## SiH4 (I-43m)
r²SCAN+D3(BJ) results
remark: doubtful: two programs disagree under rev-vdW-DF2
cell volume per atom: 12.8 Å^3/atom

## Ca3Nb2O8 (R-3m)
DFT-PBEsol results
effective mass of electrons: 0.46 m₀

## MoP (P-6m2), +2% biaxial strain in the (11-20) plane, other dimensions held
hybrid DFT (HSE06) results
theoretical Eg: 0.00 eV
experiment: unstrained MoP (P-6m2): band gap 0 eV (a metal, no gap)

## B20 CoSi (P213)
DFT (r2SCAN) results
cell volume per atom: 10.5 Å^3/atom